CuGaO2 [P3m1] by MACE-MPA-0 (machine-learned potential) (remark: without LO-TO splitting) -> top zone-centre optical mode 556 cm⁻¹ [measured: CuGaO2 (rhombohedral delafossite, R-3m): highest zone-centre phonon = 729 cm⁻¹ (Raman spectroscopy)]